Compound & Symmetry & Case & Functional & Remark & Result & lab value \\
\hline
FeNbGe$_{2}$ & Pmmn, #59 & ↑↑↓↓ spin order & OFR2 & - & maximum spin magnetic moment on a single atom 2.317 Bohr magnetons; relative energy ΔE (FM start = 0) 181.4 meV per Fe atom & - \\
Na5CoSeO2 & P4/mmm & - & DD-r2SCANH & - & maximum spin magnetic moment on a single atom 1.959 Bohr magnetons & - \\
Cr$_{2}$AuSe$_{4}$ & Fd$\bar{3}$m, #227 & tetrahedral spin order & PBEsol & - & maximum spin magnetic moment on a single atom 2.540 Bohr magnetons; relative energy (ferromagnetic start = 0) 109.1 meV per Cr atom; DOS within ~0.4 eV of E$_{F}$ 0.521 states/eV per atom & - \\
YCr$_{2}$AlO$_{6}$ & R3, #146 & R3 chemical order, 62% hetero-pairs & r²SCAN & not the ground state & maximum spin magnetic moment on a single atom 2.592 Bohr magnetons; energy difference ΔE with respect to the R3 arrangement having 100% dissimilar-atom pairs -1.375 meV per atom & - \\
BiCrCl6 & C2 & spins 120° spiral & r2SCAN+rVV10 & - & maximum spin magnetic moment on a single atom 2.686 Bohr magnetons; relative energy (ferromagnetic start = 0) -1.596 meV per Cr atom & - \\
CaReF$_{6}$ & R$\bar{3}$, #148 & uniaxial strain ε = -1.6% along [0001] & PBEsol & - & maximum spin magnetic moment on a single atom 2.348 Bohr magnetons; median of the optical transition energies 10.73 eV & - \\
NaPrRuH6 & P42/mmc & - & HSE06 & - & maximum spin magnetic moment on a single atom 1.901 Bohr magnetons & - \\
Cd$_{3}$Dy & I4/mmm, #139 & uniaxial strain ε = -1.2% along [110] & PBEsol & doubtful: the cells may differ in a second way, such as a distortion that only some of them made, so their differences needn't come from the stated change & maximum spin magnetic moment on a single atom 4.536 Bohr magnetons & - \\
Tl$_{2}$MnAlF$_{7}$ & Imma, #74 & - & PBE+U & - & maximum spin magnetic moment on a single atom 4.690 Bohr magnetons & - \\
BiTl2FeO6 & P1 & spins up-up-down & SOGGA & - & maximum spin magnetic moment on a single atom 3.856 Bohr magnetons; relative energy ΔE (FM start = 0) -54.53 meV per Fe atom & - \\
Cu$_{2}$MnSnS$_{4}$ & Aem2, #39 & - & HSE06 & - & maximum spin magnetic moment on a single atom 4.403 Bohr magnetons & Cu2MnSnS4 (I-42m): ordered moment 4.28 μB (for Mn, at 2 K, by neutron diffraction, on a single crystal) \\
ScMnCl$_{5}$ & C2/c, #15 & spin spiral, turn angle 90° & PBEsol & - & maximum spin magnetic moment on a single atom 4.080 Bohr magnetons; energy difference ΔE with respect to the FM-initialised solution -2.325 meV per Mn atom & - \\
CoO$_{6}$WY$_{2}$ & #148 & FM spin arrangement & r²SCAN & - & maximum spin magnetic moment on a single atom 2.014 Bohr magnetons & - \\
β-MnO2 & P42/mnm & - & r²SCAN & - & maximum spin magnetic moment on a single atom 2.397 Bohr magnetons & ordered moment 2.34 μB (rutile, for Mn, neutron scattering) \\
NbCoNiAl & P4/nmm & - & PBEsol+SOC & doubtful & maximum spin magnetic moment on a single atom 0.904 Bohr magnetons & - \\
NiTa$_{2}$F$_{12}$ & P$\bar{1}$, #2 & - & MS-PBEl & - & maximum spin magnetic moment on a single atom 1.778 Bohr magnetons & - \\
FePd$_{4}$ & I4/m, #87 & spin spiral, turn angle 120° & PBEsol & - & maximum spin magnetic moment on a single atom 3.222 Bohr magnetons; relative energy ΔE (FM start = 0) 69.25 meV per Fe atom & - \\
cubic FeF$_{3}$ & Pm$\bar{3}$m, #221 & AFM ↑↓↑↓ & PBEsol & - & maximum spin magnetic moment on a single atom 3.801 Bohr magnetons; relative energy ΔE (FM start = 0) -116.6 meV per Fe atom & FeF3 (pyrochlore, Fd-3m): ordered moment 3.32 μB (for Fe, neutron diffraction) \\
Na$_{2}$OsRuF$_{12}$ & C2, #5 & - & HSE06 & - & maximum spin magnetic moment on a single atom 2.354 Bohr magnetons & - \\
MgCrF$_{5}$ & C2/c, #15 & parallel spin alignment & MGGAC & - & maximum spin magnetic moment on a single atom 2.844 Bohr magnetons & - \\
CoZrO3 & R-3 & - & PBEsol & - & maximum spin magnetic moment on a single atom 2.493 Bohr magnetons & - \\
EuAgTeF & P4/nmm, #129 & - & r2SCANh & - & maximum spin magnetic moment on a single atom 6.616 Bohr magnetons & - \\
Mg$_{2}$VO$_{3}$ & Immm, #71 & - & HSE06 & - & maximum spin magnetic moment on a single atom 2.583 Bohr magnetons & - \\
Ag$_{2}$MnSiSe$_{4}$ & I$\bar{4}$, #82 & at the lattice parameters of Na$_{2}$MnSiSe$_{4}$ & PBEsol & doubtful: it relaxed to a cell whose proportions differ from the given one's by over 8% & maximum spin magnetic moment on a single atom 4.122 Bohr magnetons & - \\
InAg$_2$Ce & Fm$\bar{3}$m, #225 & - & OFR2 & - & maximum spin magnetic moment on a single atom 0.853 Bohr magnetons & ordered moment 0.97 μB (L2_1 (Heusler), for Ce, neutron diffraction) \\
BaCeCo$_{2}$O$_{6}$ & P4/mmm, #123 & - & r²SCAN & doubtful & maximum spin magnetic moment on a single atom 1.489 Bohr magnetons & - \\
PdNiF$_{6}$ & R$\bar{3}$, #148 & ↑↑↓↓ spin order & LDA & - & maximum spin magnetic moment on a single atom 1.460 Bohr magnetons; total energy relative to the ferromagnetically initialised calculation 14.54 meV per Ni atom & - \\
La$_{3}$FeO$_{6}$ & Cmc2$_{1}$, #36 & - & HSE06 & - & maximum spin magnetic moment on a single atom 4.043 Bohr magnetons; median of the optical transition energies 10.70 eV & - \\
RbMnSb & P4/nmm, #129 & - & rev-vdW-DF2+SOC & - & maximum spin magnetic moment on a single atom 3.777 Bohr magnetons; magnitude of the largest atomic orbital magnetic moment 0.049 Bohr magnetons & ordered moment 4.22 μB (for Mn, at 9.9 K, by neutron diffraction) \\
CoGeF$_{4}$ & C2/c, #15 & under 3 GPa & HISS & - & maximum spin magnetic moment on a single atom 2.728 Bohr magnetons & - \\
Sr$_{2}$CuN$_{2}$O$_{8}$ & C2/m, #12 & - & PBEsol & - & maximum spin magnetic moment on a single atom 0.539 Bohr magnetons; median of the optical transition energies 8.649 eV & - \\
RbErS$_{2}$ & P6$_{3}$/mmc, #194 & - & HSE06 & - & maximum spin magnetic moment on a single atom 2.997 Bohr magnetons & - \\